Computed values

Boltzmann equation in r2SCAN gives Ca2SnO4 (Pbam) a share of the lattice thermal conductivity that is tunnelling between modes at 300 K by the Boltzmann equation in r2SCAN of 3.08 %, a ratio of the best direction's lattice thermal conductivity to the worst's at 300 K by the Boltzmann equation in r2SCAN of 1.94, a lattice thermal conductivity in r2SCAN at 300 K in the worst direction of 8.72 W/(m K), a mean width of the phonons, as a share of their frequency, at 300 K by the Boltzmann equation in r2SCAN of 1.41 % and a mean lattice thermal conductivity at 300 K by the Boltzmann equation in r2SCAN of 11.48 W/(m K).
r2SCAN+D4 predicts that monoclinic AsSeS (C2/m) has a calculated band gap of 0.38 eV.
r2SCAN with the gap of HSE06, with independent particles predicts that double perovskite OsYSr2O6 has a film's extinction coefficient k at 193 nm of 0.28 and a film's refractive index n at 193 nm of 2.07.
first-order quasi-harmonic phonons in HSE06 (with r2SCAN's k-mesh correction) gives rhombohedral AlGaSb2 (R3m) a share of the positive part of the expansion at 300 K that modes with a negative Grüneisen parameter cancel, by HSE06 of 19 %.
r2SCAN+rVV10, with independent particles gives trigonal Sb2AsTe (P-3m1) a film's extinction coefficient k at 248 nm of 2.12 and a film's refractive index n at 248 nm of 1.05.
r2SCAN+rVV10 gives the tetragonal ZnHgTe2(110) surface (P-4m2) a surface energy of 0.37 J/m2.
linear response in r2SCAN gives rhombohedral Sc2SeS (R-3m) (spin-orbit: if heavy) an electron-phonon coupling λ of 0.49.
AMSET without the carriers' screening of phonons (r2SCAN's bands fitted to HSE06's, with spin-orbit coupling) gives tetragonal GaInCu2Te4 (I-4) a mobility of holes at 900 K by AMSET of 57 cm²/(V s), a Seebeck coefficient with 10¹⁹ holes per cm³ at 900 K by AMSET of 407 μV/K, a mobility of holes at 900 K by AMSET along the second-best axis of 55 cm²/(V s), a rate at which polar phonons scatter holes in the pure crystal at 900 K of 53.4 per ps, a share of polar phonons in the pure crystal's scattering of holes at 900 K of 88 % and a conductivity with 10¹⁹ holes per cm³ at 900 K by AMSET of 75 S/cm.
r2SCAN's bands fitted to HSE06's (with spin-orbit coupling) predicts that orthorhombic SnAg2Se2S (Cmc21) has a band gap of the bands used, in HSE06 with spin-orbit coupling of 0.90 eV.
r2SCAN+rVV10 predicts that tetragonal Cu3AsTe4 (I-42m) has a free path beyond which half of the heat is carried at 300 K by the Boltzmann equation in r2SCAN of 78.6 nm and a share of the heat-carrying phonons' scattering that is by four-phonon collisions at 300 K by the Boltzmann equation in r2SCAN of 16.1 %.
Measurements on Ag4SiO4 (P42/n) find a volume of 14.75 Å³/atom (diffraction). GGA-PBEsol gives tetragonal Ag4SiO4 (silver orthosilicate) (P42/n) a volume of 14.1 Å³/atom.
r²SCAN predicts that the trigonal CdMg2O3(10-12) surface (P-3m1) has a surface energy of 0.88 J/m2.
r2SCAN+rVV10 gives monoclinic VTa2Se6 (C2/m) a largest atomic moment of 1.94 μB, a magnetisation of 0.00 T, a size of the spin polarisation at Fermi level of 0.00 % and a lead of parallel spins over the best other order of -98 meV per magnetic atom.
r²SCAN gives monoclinic Hf3Sc2N4 (C2/m) a bulk modulus of 210 GPa.
HSE gives monoclinic Sn2O3 (tin sesquioxide) (P21/c) a magnetic moment of 0.00 μB/atom.
r²SCAN predicts that cubic Mo7Nb9 (Pm-3m) has a calculated band gap of 0.00 eV.